Computed values

At the sX-LDA level, Ga$_2$Al$_3$AsSb$_4$ [Cm, monoclinic] (-2% uniaxial deformation along [010]) shows a calculated smallest direct gap of 0.781 eV.
At the r2SCAN level, Mn2CrGeS6 [R3] shows a volume of 18 Å³/atom.
According to MACE-MPA-0+D3(BJ) (machine-learned potential), C$_3$H$_2$F$_6$O$_4$S$_2$ [P2$_1$, monoclinic] (external pressure of 1 GPa) has a volume of 13 Å³/atom. Measurements on C3H2F6O4S2 (P21) at ambient pressure find a volume of 13.13 Å³/atom (294 K, diffraction).
At the r2SCAN level, CdMgSe2 [P3m1] (+2.4% shear strain between [11-20] and [1-100]) shows a mean distance to the nearest neighbour of 2.598 Å, a shortest distance from Mg to its first shell of neighbours of 2.574 Å and a longest distance from Mg to its first shell of neighbours of 2.597 Å.
At the PBEsol+DMFT level, Sc$_3$RhCo$_2$ [I4/mmm, tetragonal] shows a largest lasting moment of a d shell in the paramagnet of 0.266 μB, a largest instantaneous moment of a d shell of 1.440 μB and a mass enhancement of the quasiparticles of 1.464.
According to PBEsol, Ga2SbPAs2 [Imm2] (on the lattice of Ga2AlPAs2) has a density of states within about 0.2 eV of the Fermi level of 0.433 states/eV per atom.
According to PET-MAD-S 1.6 (machine-learned potential), Rb$_2$LiRhF$_6$ [Fm$\bar{3}$m, cubic] has a volume of 14 Å³/atom.
According to r2SCAN+SOC, C$_{24}$H$_{56}$BiI$_9$N$_4$ [P$\bar{1}$, triclinic] (+1.5% uniaxial deformation along [010]) has a hole mass (harmonic mean over directions) of 3.637 m_e.
At the HSE06 level, Ni$_2$AgIn$_2$ [P3m1, trigonal] shows a density of states within about 0.2 eV of the Fermi level of 0.417 states/eV per atom, a shear modulus (Hill average) of 33.84 GPa, a Young's modulus (Hill average) of 91.62 GPa, an elastic constant C11 of 151.3 GPa, an elastic constant C12 of 92.29 GPa and an elastic constant C13 of 69.54 GPa.
At the PBEsol level, Pd$_4$In$_3$Sb [Cmmm, orthorhombic] shows a calculated band gap of 0.0 eV.
At the HSE03 level, TiMnIrRu [P42/mmc] shows a net moment of 1.0 μB/atom.
At the r2SCAN level, BaInSn4 [Immm] shows a density of 6.489 g/cm³, a mean distance to the nearest neighbour of 3.128 Å, a lattice constant a of 4.555 Å, a lattice constant b of 7.411 Å, a lattice constant c of 11.02 Å and a mean distance from the Ba site to its 14 nearest neighbours of 3.765 Å.
According to PBEsol, MnCr$_3$Pt$_{12}$ [Im$\bar{3}$m, cubic] has an energy of formation of -0.2 eV/atom.
At the SCAN+rVV10 level, YFe$_2$C$_6$ [P6/mmm, hexagonal] (same cell size and shape as YFe$_2$O$_6$) shows a net moment of 0.6 μB/atom.
According to r2SCAN, HgAt [Fm$\bar{3}$m, cubic] (remark: doubtful: the cell is unstable against strain in DFT) has an elastic constant C11 of 5.44 GPa, an elastic constant C12 of 37.27 GPa and an elastic constant C44 of 3.53 GPa.
At the r2SCAN+D3(BJ) level, TeO$_2$ [P4$_2$/mbc, tetragonal] shows a volume of 16 Å³/atom. Measurements on TeO2 (P41212) find a volume of 14.70 Å³/atom (diffraction).
According to HSE06, WCoFe$_6$ [Fmmm, orthorhombic] (remark: doubtful: it relaxed to a cell whose proportions differ from the given one's by over 8%) has a calculated band gap of 0.0 eV.
At the PBEsol level, ZnIn$_2$S$_2$TeSe [P1, triclinic] shows a mean electron mass of 0.13 m_e.
According to PET-MAD-S 1.6 (machine-learned potential), hexagonal MoP (+1.2% shear deformation between [11$\bar{2}$0] and [0001]) has an energy relative to the unstrained cell of 1.006 meV/atom and a shear stress of 1.829 GPa.
According to r2SCAN+D3(BJ), Al5N3PAs [Imm2] (+1% biaxial strain in the (010) plane) has a calculated band gap of 0.0 eV.
According to LDA, RbYO$_2$ [P6$_3$/mmc, hexagonal] (external pressure of 10 GPa) has a volume of 15 Å³/atom.
At the r2SCAN level, Ag$_3$InGa$_2$Se$_6$ [C2/m, monoclinic] (+3% uniaxial deformation along [100]) (remark: doubtful: the cells may differ in a second way, such as a distortion that only some of them made, so their differences needn't come from the stated change) shows a density of states within about 0.4 eV of the Fermi level of 0.148 states/eV per atom, an energy relative to the unstrained cell of -0.676 meV/atom and a uniaxial stress, positive in tension of 0.903 GPa.
According to r2SCAN, Cs$_6$TaNbS$_8$ [P$\bar{4}$3m, cubic] has an onset of strong absorption (10 per μm) of 3.196 eV, a reflectance at 589 nm of 13.56 %, a refractive index at 589 nm of 2.166, an extinction coefficient at 589 nm of 0.000, a refractive index at 193 nm of 1.561 and an extinction coefficient at 193 nm of 0.610.
According to r2SCAN+rVV10, HfSTe [R$\bar{3}$m, rhombohedral] (external pressure of 6 GPa) has a volume of 24 Å³/atom.